{"compound": "Mg2CoO3F", "space_group": "Pnma", "method": "PBE+U", "net magnetic moment μ [μ_B/atom]": 0.00}
{"compound": "rhombohedral CoCu4", "space_group": "No. 166", "method": "r²SCAN", "net magnetic moment μ [μ_B/atom]": 0.36}
{"compound": "tetragonal KCo2Nb3O10", "space_group": "No. 123", "method": "PBE+U", "net magnetic moment μ [μ_B/atom]": 0.38}
{"compound": "tetragonal Fe2Co3", "space_group": "No. 139", "method": "PBEsol", "net magnetic moment μ [μ_B/atom]": 2.13}
{"compound": "CuNi2I6", "system": "sheet", "method": "HSE06", "remark": "doubtful: the k-mesh, or the interpolation on it, may be too coarse", "net magnetic moment μ [μ_B/atom]": 0.41}
{"compound": "monoclinic Na8Fe5O10", "space_group": "No. 8", "method": "PBE+U", "net magnetic moment μ [μ_B/atom]": 0.78}
{"compound": "rhombohedral FeNiSi2O6", "space_group": "No. 148", "method": "PBE", "net magnetic moment μ [μ_B/atom]": 0.60}
{"compound": "tetragonal TaCrN2", "space_group": "No. 123", "method": "LDA", "net magnetic moment μ [μ_B/atom]": 0.54}
{"compound": "monoclinic ordered Cs0.25Li0.75FeF3", "space_group": "No. 6", "method": "r²SCAN", "net magnetic moment μ [μ_B/atom]": 0.00}
{"compound": "monoclinic MnCoFe2", "space_group": "No. 12", "system": "+3.38% [100]/[010] shear strain", "method": "PBEsol", "remark": "doubtful", "net magnetic moment μ [μ_B/atom]": 0.55}
{"compound": "trigonal Ta2NbMoCo8", "space_group": "No. 156", "method": "PW91", "net magnetic moment μ [μ_B/atom]": 0.37}
{"compound": "BaSr2Cr3O9", "space_group": "P1", "method": "r²SCAN", "net magnetic moment μ [μ_B/atom]": 0.40}
{"compound": "tetragonal CoHgPb4", "space_group": "No. 97", "method": "PBEsol", "net magnetic moment μ [μ_B/atom]": 0.17}
{"compound": "H2MnFeO4", "space_group": "Pmc21", "system": "at 6 GPa", "method": "SCAN", "net magnetic moment μ [μ_B/atom]": 0.12}
{"compound": "tetragonal SmRuSi", "space_group": "No. 129", "system": "+2.4% biaxial strain parallel to (001), zero out-of-plane strain", "method": "PBEsol", "net magnetic moment μ [μ_B/atom]": 2.02, "expt.": "unstrained SmRuSi (P4/nmm): saturation moment per atom = 0.05 μB (magnetization)"}
{"compound": "rhombohedral LuCrO3 (lutetium chromite)", "space_group": "No. 148", "system": "constrained to the LaCrO3 lattice", "method": "PBE", "net magnetic moment μ [μ_B/atom]": 0.00}
{"compound": "VO2", "space_group": "P3121", "method": "PBE", "net magnetic moment μ [μ_B/atom]": 0.33}
{"compound": "orthorhombic Mn2PtPd", "space_group": "No. 47", "method": "PBEsol", "remark": "not the ground state", "net magnetic moment μ [μ_B/atom]": 2.18}
{"compound": "NiAs-type chromium(II) telluride", "space_group": "No. 194", "system": "(0001) biaxial strain, ε = -3%", "method": "HSEsol", "net magnetic moment μ [μ_B/atom]": 1.99, "expt.": "unstrained CrTe (P63/mmc): saturation moment per atom = 1.2 μB"}
{"compound": "FeCo2Ni", "space_group": "P4/mmm", "system": "+3.6% biaxial strain in the (001) plane, other dimensions held", "method": "PBEsol", "net magnetic moment μ [μ_B/atom]": 1.62}
{"compound": "orthorhombic Co3Pt3Al2", "space_group": "No. 69", "system": "ferromagnetically ordered", "method": "LDA", "net magnetic moment μ [μ_B/atom]": 0.54}
{"compound": "orthorhombic Mn3Fe2Ni", "space_group": "No. 25", "method": "PBE", "remark": "doubtful", "net magnetic moment μ [μ_B/atom]": 0.37}
{"compound": "orthorhombic LiCr3O8", "space_group": "No. 58", "system": "ferromagnetically ordered", "method": "PBEsol", "net magnetic moment μ [μ_B/atom]": 0.25}
{"compound": "orthorhombic Mn5Au4Cu", "space_group": "No. 74", "method": "PBE", "net magnetic moment μ [μ_B/atom]": 0.44}